| crystal | space group | case | functional | result | experiment |
|---|---|---|---|---|---|
| barium lanthanum tantalum oxide (Ba2LaTaO6) | C2/m, monoclinic | +0.5% [100] uniaxial strain | CHGNet 0.3.0 (machine-learned potential) | strain-induced change in total energy 0.137 meV per atom; uniaxial stress (tension positive) 0.528 GPa | - |
| MgGa2SSe3 | P1, triclinic | +1% [001] uniaxial strain | hybrid DFT (HSE06) | computed band gap 3.06 eV | - |
| uranium bismuth telluride (UBiTe) | P4/nmm, tetragonal | - | mBEEF | magnetization M 0.93 Bohr magnetons per atom | saturation moment per atom = 0.7333 μB (single crystal, along c, 2 K, VSM magnetisation against field) |
| Co-Ni-Pd compound Co2NiPd | P21/m, monoclinic | - | EV93 | N(E) within ~0.2 eV of EF 1.096 states/eV per atom; spin polarization near EF -75.34 %; largest single-site spin moment (m_max) 1.819 Bohr magnetons | - |